Computed values

## InPbTe in R-3m, at a pressure of 6 GPa
vdW-DF-cx results
calculated band gap: 0.00 eV

## cubic LaAlO3 in Pm-3m, +0.75% biaxial strain in the (001) plane
PBEsol results
calculated band gap: 3.29 eV
expt.: unstrained LaAlO3 (perovskite, R-3c): band gap = 5.6 eV

## ordered Cd<sub>0.25</sub>Hg<sub>0.25</sub>Zn<sub>0.5</sub>S in P3m1, -2% (0001) biaxial strain
r2SCAN results
calculated band gap: 1.05 eV

## Ag2MnSnS4 in I-42m, +2% biaxial strain in the (001) plane
PBEsol results
calculated band gap: 0.00 eV
expt.: unstrained Ag2MnSnS4 (monoclinic): band gap = 2.0 eV

## NaCl-type magnesium selenide
HSE06@PBE results
calculated band gap: 2.69 eV
expt.: MgSe (zincblende, F-43m): band gap = 4.0 eV

## ordered GeS<sub>0.25</sub>Se<sub>0.75</sub> in Pm
HSE06@PBE results
calculated band gap: 1.23 eV
expt.: GeS0.25Se0.75 (alloy, Pnma): band gap = 1.27 eV (nanostructure, diffuse reflectance)

## TiO2 in Fd-3m
PBE0 results
calculated band gap: 5.68 eV
expt.: TiO2 (phase not stated): band gap = 3.03 eV (300 K)

## ilmenite-type zinc metastannate in R-3
PBEsol results
calculated band gap: 1.39 eV
expt.: band gap = 3.7 eV (powder, optical absorption)

## CoPd in Pmmn, +1.5% (010) biaxial strain
PBEsol results
calculated band gap: 0.00 eV
expt.: unstrained Pd0.5Co0.5 (alloy): band gap = 0 eV (metallic, no gap)

## Sc2CS in P3m1
GW (G0W0@PBE) results
calculated band gap: 2.11 eV

## lithium ditungstate in P-1, +2% (001) biaxial strain
LDA results
calculated band gap: 3.50 eV
expt.: unstrained Li2W2O7 (P-1): band gap = 4.03 eV (powder, UV-Vis diffuse reflectance)

## Zn2HgSn in Cm
PBEsol results
calculated band gap: 0.00 eV

## low quartz (silica), +1% axial strain in the [1-100] direction
HSE06 results
calculated band gap: 7.48 eV
expt.: unstrained SiO2 (quartz, P3121): band gap = 9.0 eV (approximate)

## indium antimonide-I
PBE0 results
calculated band gap: 0.84 eV
expt.: band gap = 0.17 eV (zincblende, 300 K)

## zirconia in C2/m
LDA results
calculated band gap: 4.41 eV
expt.: ZrO2 (P21/c): band gap = 5.5 eV

## orthorhombic ZnSiN2 in Pna21, +2.4% biaxial strain in the (010) plane
HSE06@PBE results
calculated band gap: 4.60 eV

## ordered Mg<sub>0.2</sub>Zn<sub>0.8</sub>O in P3m1, P3m1 chemical order, 20% hetero-pairs
PBE+D3(BJ) results
calculated band gap: 1.01 eV
expt.: Mg0.2Zn0.8O (wurtzite, P63mc): band gap = 3.58 eV (film, 300 K, UV-Vis transmittance and reflectance)

## ordered ZnSe<sub>0.75</sub>Te<sub>0.25</sub> in Cm, +1% axial strain in the [010] direction
rVV10 results
calculated band gap: 0.60 eV

## Fe<sub>3</sub>GaO<sub>6</sub> in R3, +1% biaxial (0001) strain at constant perpendicular cell length
mBJ results
calculated band gap: 2.21 eV

## ordered In<sub>0.625</sub>Ga<sub>0.375</sub>Se in C2
HSE06@PBE results
calculated band gap: 0.79 eV

## PtNiAl2 in P21
PBEsol results
calculated band gap: 0.00 eV

## M'-type yttrium tantalate, initial symmetry P2/c
HSE06 results
calculated band gap: 5.60 eV
expt.: optical gap = 5.1 eV (at an unstated temperature, from absorption and luminescence, on a powder)

## geikielite (magnesium titanate) in R-3, +2% (0001) biaxial strain
PBE0 results
calculated band gap: 5.79 eV
expt.: unstrained MgTiO3 (geikielite, R-3): band gap = 3.7 eV

## GaAlN2 in P3m1, -1.6% biaxial strain in the (0001) plane
HSE06@PBE results
calculated band gap: 3.99 eV